DFT results

Q: What does optB88-vdW give for a sheet of Ta2WS6 in Cm (1 layer)?
A: The work function is 6.2 eV.

Q: What does PBEsol give for the (110) surface plane of ZnTe (10.9 Å film) (remark: doubtful: it includes the strain energy of another functional's geometry)?
A: The surface energy is 0.4 J/m2.
Experiment gives it a surface energy of 0.56 J/m² ((110) face, fracture energy, fracture experiments).

Q: What does LDA give for a sheet of ZrTiSe4 in P2/m (1 layer) (remark: doubtful: it includes the strain energy of another functional's geometry)?
A: The energy of formation is -1.2 eV/atom.

Task: estimate the r2SCAN result for Mg3ZnO4 in Pm-3m, #221.
Answer: energy of mixing from ZnO and MgO in the Fm-3m structure -2.303 meV/atom

Task: estimate the rev-vdW-DF2 result for Al substituting for Ge (site 5 of 5) in Sn3Ge5CSi3 in P3m1 (20% Al).
Answer: lattice constant a 3.998 Å, lattice constant c 20.17 Å and change in volume per atom 1.447 %

Task: estimate the PET-OMat-S (machine-learned potential) result for MnCoNi2 in Pmmm (remark: not the ground state).
Answer: energy of formation 0.0 eV/atom

Q: What does PBEsol give for the (0001) surface plane of hexagonal LaCl3 (8.8 Å film)?
A: The ionization energy is 7.2 eV.

Q: What does PBE give for the (001) surface plane of MgGeO3 in C2/m, #12 (5.7 Å film)?
A: The mean distance to the nearest neighbour is 1.802 Å, the distance between the film's outermost nuclei is 4.569 Å and the shortest distance between two atoms is 1.712 Å.

Task: estimate the PBE+D3(BJ) result for a free-standing 2D crystal of 3R-InSe (2 layers).
Answer: ionization energy 5.6 eV

Task: estimate the PBEsol result for the (001) surface of FeSi-type OsSi in P213 (4.8 Å film).
Answer: work function 5.1 eV

Q: What does r²SCANh give for MnSO4 in Cmcm?
A: The calculated widest gap near the Fermi level is 4.146 eV, the calculated gap between filled and empty levels is 4.146 eV and the largest spin moment on one atom is 4.619 μB.
In the lab, it shows an ordered moment of 4.8 μB (orthorhombic, for Mn, 4.2 K).

Q: What does SevenNet-0 (machine-learned potential) give for zinc-blende AlP?
A: The volume is 21 Å³/atom.

Q: What does LDA (VWN) give for Au3In in Pmmn?
A: The density of states within about 0.2 eV of the Fermi level is 0.316 states/eV per atom.

Q: What does PBE give for TaNb3C4 in Pm-3m, #221 (remark: doubtful)?
A: The density of states within about 0.4 eV of the Fermi level is 0.353 states/eV per atom.

Q: What does PBE give for tetragonal SrTiO3 in I4/mcm?
A: The calculated band gap is 2.0 eV.
Experiment gives it a band gap of 3.2 eV (single crystal, 4.2 K, spectroscopic ellipsometry).

Q: What does PBEsol give for GaAl3Sb2As2 in Pm, #6?
A: The hole mass (harmonic mean over directions) is 0.153 m_e, the shear modulus (Hill average) is 32.80 GPa, the Young's modulus (Hill average) is 83.47 GPa, the highest zone-centre vibration of the computed cell is 347.6 cm⁻¹, the energy of mixing from GaAl3Sb4 and GaAl3As4 in the Pm structure is 22.14 meV/atom and the Poisson's ratio (Hill average) is 0.272.